compound & symmetry & system & theory & largest local magnetic moment (spin contribution) [μ_B] & observed \\
\hline
Na6MnO4 & P63mc & - & r²SCAN & 3.766 & - \\
Li4RuIrO6 & C2 & +2.4% biaxial strain in the (010) plane & HSE06 & 1.993 & - \\
HfCrN$_{2}$ & #187 & - & HSE06 & 2.421 & - \\
L10 PdFe & #123 & collinear AFM, moments changing sign from one (110) plane to the next & PBE & 2.769 & PdFe (P4/mmm): ordered moment = 3.01 μB (for Fe, extrapolated from room temperature to 0 K, by neutron diffraction) \\
Tl2OsCl3Br3 & Fmm2 & - & HSE06 & 1.573 & - \\
AgCrP2Se6 & - & sheet, +3.6% uniaxial strain in its plane, at right angles to a shortest lattice vector, other dimensions held & LDA & 3.203 & - \\
Tl3CeF6 & Fm-3m & at 1.5 GPa & HSE06 & 0.902 & - \\
V$_{2}$Fe$_{7}$Pb$_{4}$O$_{17}$ & #1 & - & PBE+U & 4.280 & - \\